Simulation summary

| Formula | Space group | Case | lab value | Functional | Remark | Result |
|---|---|---|---|---|---|---|
| Re2MoO9 | Cmmm | under an applied pressure of 9 GPa | - | MACE-MPA-0 (machine-learned potential) | - | mean atomic volume 14.5 Å3/atom |
| MgZn3O4 | Cc | -2% biaxial strain in the (001) plane | - | r²SCAN | - | mean atomic volume 11.6 Å3/atom |
| Rb3CrF6 | Fm-3m | - | - | r²SCAN | - | max. atomic spin moment ms 2.870 Bohr magnetons |
| SrCaCd4Bi4 | P2/m | (001) biaxial strain, ε = +3% | - | GGA-PBEsol | - | elastic strain energy 9.547 meV per atom; average in-plane normal stress (+ tensile, − compressive) 1.726 GPa |
| rock-salt TiN | Fm-3m | - | - | GGA-PBE | without LO-TO splitting | highest phonon wavenumber at q = 0 (without LO–TO splitting) 505 cm⁻¹ |
| K4SbTaO6 | P3 | uniaxial [0001] strain of -1.5% | - | GGA-PBE | without LO-TO splitting | highest phonon wavenumber at q = 0 (without LO–TO splitting) 769 cm⁻¹ |
| K2TeBr6 | Fm-3m | at 2 GPa | - | DFT-LDA | - | lowest zone-centre optic mode frequency (negative when imaginary) -43.35 cm⁻¹ |
| NbOTe | - | sheet | - | PW91 | doubtful | work function Φ 4.46 eV |
| B6N5P | R32 | - | - | rev-vdW-DF2 | - | calculated energy band gap 1.78 eV |
| galena (lead sulfide) | - | - | volume = 26.15 Å³/atom (diffraction) | GGA-PBEsol | - | mean atomic volume 25.6 Å3/atom |
| Cu5S3Se2 | R3m | - | - | MACE-MPA-0 (machine-learned potential) | without LO-TO splitting | highest phonon wavenumber at q = 0 (without LO–TO splitting) 296 cm⁻¹ |
| CdZn5O6 | P3m1 | (0001) biaxial strain, ε = +1% | - | GGA-PBE | - | calculated energy band gap 0.24 eV |
| HfTi2TaSi8 | Pm | - | - | DFT-LDA | - | DOS near EF (about ±0.4 eV) 0.386 states/eV per atom |
| Ag2S (silver sulfide) | P6_3/mmc | - | Ag2S (P21/c): volume = 18.95 Å³/atom (diffraction) | SevenNet-l3i5 (machine-learned potential) | - | mean atomic volume 18.3 Å3/atom |
| CdS (cadmium sulfide) | P6_3mc | - | CdS (phase not stated): band gap = 2.4 eV (direct, bulk) | DFT-LDA | - | calculated energy band gap 0.88 eV |
| antiperovskite Ca3SnO | Pm-3m | - | - | PBE0 | - | calculated energy band gap 0.79 eV |
| CuPt-ordered InAlP2 | R3m | uniaxial ε_[11-20] = +2.25%, ε⊥ = 0 | - | GGA-PBE | - | ⟨dNN⟩ 2.438 Å; minimum first-shell distance around In 2.539 Å; first-shell In bond distance (max.) 2.593 Å |
| SnSi6C7 | R3m | under an applied pressure of 8 GPa | - | GGA-PBE | - | electron effective mass 0.43 m_0 |
| Zr2S3Te | P3m1 | +3% biaxial strain in the (0001) plane | - | PBE+D3(BJ) | - | DOS near EF (about ±0.2 eV) 0.430 states/eV per atom; elastic strain energy 15.29 meV per atom; average in-plane normal stress (+ tensile, − compressive) 3.382 GPa |
| TaSbO5 | P2/m | - | - | GGA-PBEsol | - | directionally averaged hole effective mass (harmonic mean) 1.575 m_0 |
| ScPO4 | I-4 | - | ScPO4 (I41/amd): optical gap = 7.0 eV (single crystal, excitonic) | r²SCAN | - | calculated energy band gap 5.79 eV |
| Mg2CdZnTe4 | Pm | - | - | MACE-MPA-0 (machine-learned potential) | - | lowest zone-centre optic mode frequency (negative when imaginary) 31.29 cm⁻¹ |
| tetragonal PbTiO3 | P4mm | - | highest zone-centre phonon = 794 cm⁻¹ (tetragonal, single crystal, A1(LO3) mode, Raman) | vdW-DF | doubtful: it relaxed to a cell whose proportions differ from the given one's by over 8%; without LO-TO splitting | highest phonon wavenumber at q = 0 (without LO–TO splitting) 738 cm⁻¹ |
| GaAlN2 | P3m1 | uniaxial ε_[0001] = +2%, ε⊥ = 0 | - | DFT-LDA | - | directionally averaged hole effective mass (harmonic mean) 0.596 m_0; elastic strain energy 5.358 meV per atom; tension-positive uniaxial stress 7.928 GPa |